Computed values

r2SCAN+D3(BJ) run on AsGa finished: cell volume per atom = 22.6 Å^3/atom [experiment: volume 22.59 Å³/atom (diffraction)]
HSE06@PBE run on InGaS2 (P-6m2) finished: theoretical bandgap energy = 1.78 eV
GFN1-xTB (tight binding) run on ordered In0.4Ga0.4Al0.2P (#8), (010)-plane biaxial strain: +2% finished: energy difference ΔE with respect to the unstrained lattice = 7.739 meV/atom, ⟨σ∥⟩ (tension positive) = 2.605 GPa
PBEsol run on ordered YSc0.5In0.5N2 (#8), (001)-plane biaxial strain: -1% finished: longest In bond length in the first coordination shell = 2.601 Å, εzz (z normal to the (001) plane) = 0.778 %
AM05 run on Ag3Cu3Sn2 (Pmm2), at 5 GPa finished: density of electronic states g(E) within roughly 0.2 eV on either side of the Fermi level = 0.262 states/eV per atom
PBE run on RbLaHfZrO6 (Cm), +3% shear strain between [010] and [001] finished: average nearest-neighbour interatomic distance = 2.199 Å, min. Hf–1NN distance = 2.060 Å, longest Hf bond length in the first coordination shell = 2.135 Å
PBEsol run on CuPt-type In0.5Ga0.5P, (0001)-plane biaxial strain: +3% finished: cell length a = 4.119 Å, lattice constant c = 19.37 Å, theoretical density = 4.313 g/cm3, average nearest-neighbour interatomic distance = 2.428 Å, min. In–1NN distance = 2.533 Å, longest In bond length in the first coordination shell = 2.549 Å
revTPSS run on O2PbPd (#74) (remark: doubtful: it includes the strain energy of another functional's geometry) finished: formation enthalpy = -0.80 eV per atom
LDA (VWN) run on AlLa2O6Ru (#148), uniaxially strained by -1.5% along [0001], zero transverse strain finished: density of electronic states g(E) within roughly 0.2 eV on either side of the Fermi level = 0.470 states/eV per atom, spin polarization ratio near the Fermi energy = -74.31 %, largest local spin magnetic moment μ_spin = 0.592 μB
LDA run on MoO6Pb2Ti (#225), using the Ba2TiMoO6 cell parameters (remark: doubtful) finished: largest local spin magnetic moment μ_spin = 0.000 μB
PBEsol run on BaF4Ni (#36), ε_[100] = -0.75%, uniaxial (remark: doubtful) finished: effective mass of electrons = 1.66 m_e
rigid-ion Morse (force field) run on O7Sc2Sn2 (#227), external pressure of 6 GPa finished: cell volume per atom = 11.8 Å^3/atom
PET-OMAD-S+D3(BJ) (machine-learned potential) run on GeO6Si2 (#21), (001)-plane biaxial strain: +1% finished: energy difference ΔE with respect to the unstrained lattice = 0.993 meV/atom, ⟨σ∥⟩ (tension positive) = 1.093 GPa
PBE run on AlIn2P3 (#119) finished: Debye temperature from elastic wave velocities = 343.2 K
optB86b-vdW run on Al2OsRh (#225) finished: cell volume per atom = 13.5 Å^3/atom
PET-OMat-S (machine-learned potential) run on Ga2NbSc (#123) finished: cell volume per atom = 17.6 Å^3/atom
SCAN run on AlCdInO4 (#160) finished: theoretical bandgap energy = 1.46 eV
GW (G0W0 from PBEsol) run on CdZnS2 (P-4m2) finished: theoretical bandgap energy = 2.36 eV
r2SCAN run on CdCl2-type Cl2Ni, (0001)-plane biaxial strain: +2%, cell clamped out of plane finished: total magnetic moment per atom = 0.67 Bohr magnetons per atom
HSE06 run on Pt3S3SeTe2, freestanding sheet, under an in-plane biaxial strain of -1% (remark: doubtful) finished: ionization potential = 5.44 eV
PBE run on perovskite CaCl3Cs finished: theoretical density = 2.847 g/cm3, average nearest-neighbour interatomic distance = 2.957 Å, cell length a = 5.462 Å, average nearest-neighbor distance at the 6-coordinate Ca site = 2.731 Å [experiment: density 2.9 g/cm³, a = 5.399 Å (cubic perovskite, 260 K, neutron powder diffraction)]
PBEsol run on PbSe2Zn (#166), (0001)-plane biaxial strain: -3.6%, cell clamped out of plane finished: theoretical bandgap energy = 0.00 eV
GLLB-SC run on ReS4V, freestanding sheet finished: theoretical minimum direct band gap = 1.726 eV
PET-MAD-S 1.6 (machine-learned potential) run on SnGe2N4 (R3m) finished: cell volume per atom = 11.0 Å^3/atom
non-SCC DFTB (tight binding) run on O2Si (#180) finished: total-energy difference E − E_P3221 = 3.51 meV/atom
PBEsol run on 2H-BaMnO3 (#194), (0001)-plane biaxial strain: +1.5% finished: εzz (z normal to the (0001) plane) = -0.270 %
GFN1-xTB (tight binding) run on MoSSe, sheet, -0.75% uniaxial strain in its plane, at right angles to a shortest lattice vector finished: harmonic average of the effective mass of holes over crystal directions = 1.486 m_e, energy difference ΔE with respect to the unstrained lattice = 0.429 meV/atom, uniaxial stress (tension positive) = -0.589 N/m
LDA run on HfZrAs3Se (P4mm), +2% biaxial strain in the (110) plane finished: cell length a = 3.751 Å, lattice constant c = 8.065 Å, theoretical density = 8.395 g/cm3, average nearest-neighbour interatomic distance = 2.720 Å, min. Hf–1NN distance = 2.772 Å, longest Hf bond length in the first coordination shell = 2.863 Å
PBE+SOC run on TiNbRu2 (P4/mmm) finished: density of electronic states g(E) within roughly 0.2 eV on either side of the Fermi level = 0.751 states/eV per atom, avg. Fermi velocity vF = 3.494 10⁵ m/s
r2SCAN run on K2AgF4 (I4/mmm), +0.75% biaxial strain in the (110) plane finished: εzz (z normal to the (110) plane) = -1.010 %
SevenNet-l3i5 (machine-learned potential) run on CoNiCuAl (I-4m2) finished: G_Hill = 63.54 GPa, isotropic Young's modulus in the Voigt–Reuss–Hill (VRH) scheme = 172.0 GPa, single-crystal elastic constant C11 = 241.4 GPa, single-crystal elastic constant C12 = 182.7 GPa, single-crystal elastic constant C13 = 173.5 GPa, single-crystal elastic constant C33 = 224.1 GPa
CHGNet 0.3.0 (machine-learned potential) run on NbSe4V (#65), (001)-plane biaxial strain: -1% finished: energy difference ΔE with respect to the unstrained lattice = 1.431 meV/atom, ⟨σ∥⟩ (tension positive) = -0.986 GPa